First-principles data

According to PBEsol, Rb2LiAs [No. 63] has an a of 10.49 Å, a cell parameter along the b axis of 8.194 Å, a lattice parameter c of 6.138 Å, a theoretical density of 3.183 g/cc, a mean nearest-neighbor separation of 3.009 Å and a shortest interatomic distance d_min of 2.496 Å.

At the PBEsol level, WSeS [P-6m2] shows a computed largest Eg near the Fermi energy of 0.749 eV and a computed ε(lowest unoccupied) − ε(highest occupied) of 0.749 eV. Experimentally, WSeS (P3m1) has an optical gap of 1.84 eV (film, 1 layer, photoluminescence band centre).